compound	symmetry	case	theory	remark	result	lab value
tetragonal PtCo₂Al₆	#123	at 6 GPa	PBEsol	-	density of states within about 0.2 eV of the Fermi level 0.492 states/eV per atom	-
trigonal H₂CoO₂	#164	+1.6% biaxial strain in the (0001) plane, other dimensions held	r2SCAN+rVV10	doubtful: the average over energy may be far from the value at the Fermi level itself, and can even change the other way	density of states within about 0.2 eV of the Fermi level 1.054 states/eV per atom	-
tetragonal TeMoO₆	#85	on the lattice of WMoO6	PBE	-	mean distance to the nearest neighbour 1.845 Å; mean distance from the Te site to its 5 nearest neighbours 1.900 Å	-
NiAs-type cobalt arsenide	-	-	r2SCAN	-	formation energy -0.20 eV/atom	CoAs (Pnma): formation enthalpy = -56.9 kJ/mol
D0a TaNi₃	-	-2.4% uniaxial strain along [010]	PBE	-	volume 12.2 Å³/atom	unstrained TaNi3 (Pmmn): volume = 12.34 Å³/atom (diffraction)
monoclinic In₂ScAlN₄	#6	-	PBEsol	-	volume 13.8 Å³/atom	-
cubic zirconium nitride fluoride (ZrNF)	#216	-	HSE06	-	theoretical band gap 4.69 eV	-
ZnBi₂Te₄	-	two-dimensional structure, +2.4% biaxial strain in its plane	GLLB-SC	-	theoretical band gap 1.24 eV	-